DFT results

r2SCAN+rVV10 run on Cu2SiP2 (Pmmm) finished: density of electronic states g(E) within roughly 0.2 eV on either side of the Fermi level = 0.368 states/eV per atom
PBE run on RuRhCo₂ (P3m1, #156), -0.75% biaxial strain in the (0001) plane finished: density of electronic states g(E) within roughly 0.2 eV on either side of the Fermi level = 1.027 states/eV per atom, mean magnitude of the group velocity on the Fermi surface = 3.714 10⁵ m/s, spin polarisation of the electronic states near the Fermi level = -10.25 %, maximum local spin moment = 1.766 μB
revTPSS run on CuTlF₄ (R3̄m, #166) finished: density of electronic states g(E) within roughly 0.2 eV on either side of the Fermi level = 0.569 states/eV per atom, spin polarisation of the electronic states near the Fermi level = -76.55 %, maximum local spin moment = 0.424 μB
LDA run on cubic perovskite KCrF₃, at 6 GPa finished: density of electronic states g(E) within roughly 0.2 eV on either side of the Fermi level = 0.170 states/eV per atom, spin polarisation of the electronic states near the Fermi level = 100 %, maximum local spin moment = 3.708 μB; vs experimental value: KCrF3 (monoclinic perovskite (I112/m), C2/m) at ambient pressure: ordered moment 3.34 μB (for Cr, 10 K, neutron powder diffraction)
PBEsol run on Ag₅CuGaSn (Pmm2, #25) finished: density of electronic states g(E) within roughly 0.2 eV on either side of the Fermi level = 0.272 states/eV per atom
PBE run on Fe₃Ag₃Sb₂ (P4mm, #99) finished: density of electronic states g(E) within roughly 0.2 eV on either side of the Fermi level = 0.494 states/eV per atom, spin polarisation of the electronic states near the Fermi level = -13.49 %, maximum local spin moment = 2.516 μB
PBEsol run on CoPt2Ni (P3m1) finished: density of electronic states g(E) within roughly 0.2 eV on either side of the Fermi level = 1.173 states/eV per atom, mean magnitude of the group velocity on the Fermi surface = 3.171 10⁵ m/s, spin polarisation of the electronic states near the Fermi level = -65.51 %, maximum local spin moment = 1.927 μB
PBE run on MoReSe₄, nanosheet finished: density of electronic states g(E) within roughly 0.2 eV on either side of the Fermi level = 0.475 states/eV per atom